First-principles data

The neutral N_As defect (next to 3 Al and 1 In) in InAl2N2As (Cm, #8) (simulation box of 36 atoms) was studied in DFT-r2SCAN, where its density of states within about 0.4 eV of the Fermi level equals 0.048 states/eV per atom. The neutral V_Zr defect (site 1 of 2) in zirconium titanium nitride Zr3TiN4 (I4/mmm, #139) (32-atom supercell, elemental reference states) was studied in DFT-PBEsol, where its formation energy equals 3.84 eV. Hf3S4Se2 (P31m) was studied in rev-vdW-DF2, where its calculated widest gap near the Fermi level equals 0.926 eV and its calculated gap between filled and empty levels equals 0.926 eV. Within DFT-PBEsol, the neutral V_Cl defect in Fr2SiCl6 (Fm-3m, #225) (36-atom supercell, elemental reference states) is found to have a formation energy of 2.83 eV. Within DFT-PBEsol, the (100) surface plane of strontium gold tin selenide SrAu2SnSe4 (I222, #23) (thickness t = 10.2 Å) is found to have a surface energy of 0.64 J/m². MgLu2TiO6 (P21/c) was studied in SOGGA, where its hole mass (harmonic mean over directions) equals 1.292 m_e. the La-Au-Zn compound La3AuZn2 (P4/mmm, #123) was studied in LDA (VWN), where its density of states within about 0.2 eV of the Fermi level equals 1.002 states/eV per atom. The Ta_Sn defect in stannite CZTS (substitution level 1/4) was studied in DFT-HSE06 (remark: doubtful: the moment doesn't fit the electron count, so bands are partly filled on this k-mesh), where its calculated widest gap near the Fermi level equals 0.611 eV, its calculated gap between filled and empty levels equals 0.000 eV, its net spin moment of the cell equals 0.751 μB and its largest spin moment on one atom equals 0.507 μB. Within DFT-PBEsol, the (100) surface plane of indium gallium nitride In4GaN5 (Imm2, #44) (thickness t = 6.9 Å) is found to have an electron affinity of 4.66 eV. Within mBEEF, the (10-10) surface plane of Mg-Y-Pd-Au compound Mg3Y3Pd2Au (P-62m, #189) (thickness t = 19.3 Å) is found to have a work function of 3.22 eV. Rh substituting for Ir in IrPt3 (Pm-3m) (1 in 8) was studied in DFT (LDA), where its density of states within about 0.4 eV of the Fermi level equals 1.451 states/eV per atom. Within PBEsol+DMFT, the (001) surface plane of praseodymium nickel germanide PrNiGe2 (Cmcm, #63) (thickness t = 4.2 Å) is found to have a largest lasting moment of a d shell in the paramagnet of 0.091 μB, a largest instantaneous moment of a d shell of 1.005 μB and a mass enhancement of the quasiparticles of 1.136. The (010) surface plane of AgBi2O3F (P2_1/m, #11) (thickness t = 3.5 Å) was studied in HSEsol+SOC, where its ionization potential equals 6.06 eV. The Nb_Zr defect in Sc-Zr compound Sc3Zr (P-6m2, #187) (substitution level 1/9) was studied in DFT-PBEsol, where its density of states within about 0.4 eV of the Fermi level equals 1.575 states/eV per atom. In3AsSSe2 (Pmn21) was studied in DFT-HSE06, where its calculated band gap equals 1.03 eV. Within DFT-PBEsol, the Ti_V defect in V-Ru compound V2Ru3 (I4/mmm, #139) (substitution level 1/10) is found to have a substitution energy of -0.75 eV. A (100) film of BeCN2 (about 9 Å thick (on the ordered crystal's own axes), with Si for the outermost C) was studied in WC, where its calculated band gap equals 0.56 eV. The neutral V_Ag defect (next to 12 Ag) in Ag-Cu compound Ag7Cu (Cmmm, #65) (simulation box of 32 atoms) was studied in MVS (remark: doubtful), where its density of states within about 0.4 eV of the Fermi level equals 0.248 states/eV per atom. Within DFT-r2SCAN, the (100) surface plane of Ir-Co compound Ir3Co (Imm2, #44) (thickness t = 4.0 Å) is found to have a density of states within about 0.2 eV of the Fermi level of 1.248 states/eV per atom, a spin polarisation near the Fermi level of -20.77 % and a largest spin moment on one atom of 2.224 μB. Within DFT-r2SCAN, the Zr-Pt-Al compound ZrPtAl (P-62m, #189) (remark: doubtful: the cells may differ in a second way, such as a distortion that only some of them made, so their differences needn't come from the stated change) is found to have a mean distance to the nearest neighbour of 2.678 Å, a lattice constant a of 6.797 Å and a lattice constant c of 3.984 Å. FeB (iron monoboride) (Pnma, #62) was studied in DFT-PBEsol, where its volume equals 7.7 Å³ per atom. In the lab, it shows a volume of 8.23 Å³/atom (300 K, diffraction). Within DFT-PBEsol, the neutral Y_i defect in Y3PtAuAgIn3 (P3, #143) (simulation box of 27 atoms) is found to have a density of states within about 0.4 eV of the Fermi level of 0.452 states/eV per atom. Within revTPSS, the Cu_Pt defect (site 2 of 3) in Sr-Pt-Zn-Al compound Sr2Pt4Zn3Al (P-4m2, #115) (25% Cu doping) is found to have a density of states within about 0.4 eV of the Fermi level of 0.414 states/eV per atom. The (11-20) surface plane of palladium nickel fluoride PdNiF2 (R-3m, #166) (thickness t = 5.7 Å) was studied in DFT-HSE06, where its net magnetic moment equals 0.25 μB per atom. La2ScAg (P4mm) was studied in r²SCAN+SOC (remark: doubtful: it includes the strain energy of another functional's geometry), where its formation energy equals -0.09 eV per atom. MnFeAl2 (Cmcm) was studied in PBEsol+DMFT, where its largest lasting moment of a d shell in the paramagnet equals 2.131 μB and its largest instantaneous moment of a d shell equals 2.612 μB. Within DFT-r2SCAN, the neutral Pt_Fe defect (next to 13 Fe and 1 Pt) in Fe-Pt compound Fe8Pt (I4/mmm, #139) (27-atom cell, Fe-rich growth conditions) (remark: doubtful) is found to have a formation energy of 0.37 eV. The neutral V_Zn defect (site 2 of 3) in La-Cu-Zn-Al compound La2CuZn4Al3 (P-4m2, #115) (simulation box of 30 atoms) was studied in DFT-PBEsol, where its density of states within about 0.4 eV of the Fermi level equals 0.549 states/eV per atom. Within DFT-r2SCAN, Al substituting for Zn in MgCdZn2Te4 (Amm2) (1 in 8) is found to have a lattice constant a of 4.508 Å, a lattice constant b of 8.896 Å, a lattice constant c of 12.69 Å, a mean distance from the doped site to its 4 nearest neighbours of 2.696 Å and a change in volume per atom of 1.097 %. The Ag_Mo defect in Ti-V-Mo compound TiV2Mo (F-43m, #216) (25% Ag doping) was studied in DFT-HSE06, where its density of states within about 0.4 eV of the Fermi level equals 1.030 states/eV per atom. Within TM, the Sb_Ge defect (site 4 of 4) in tin germanide Sn5Ge7 (P-4m2, #115) (substitution level 1/14) (remark: doubtful: it includes the strain energy of another functional's geometry) is found to have a substitution energy of 0.55 eV. The (100) surface of MgZrRh (P4/nmm) (13.0 Å film) was studied in DFT (LDA), where its work function equals 3.53 eV.